DFT results

formula	space group	case	observed	method	V/N [Å³ per atom]
CaBrCl	P2/m	+1.2% biaxial strain in the (001) plane	-	DFT (PBEsol)	30.3
In2Sc3N5	Immm	-	-	PET-OMAD-S (machine-learned potential)	11.7
PbSnNF	Amm2	-	-	DFT-LDA	17.9
TaMo2N3	P-3m1	biaxial ε_∥ = +1.5%, (10-10) plane	-	DFT (PBEsol)	10.2
LiZn3B	P6/mmm	-	-	DFT (PBE)	13.9
Cu7Zn	P2/m	-1% strain applied along the [100] axis	-	MACE-MPA-0 (machine-learned potential)	12.2
theta-Al2O3	-	-	volume = 9.37 Å³/atom (diffraction)	DFT (PBEsol)	9.5
ordered Sn0.5Si0.5O2	Cmmm	biaxial ε_∥ = -3%, (001) plane	-	DFT-LDA	9.3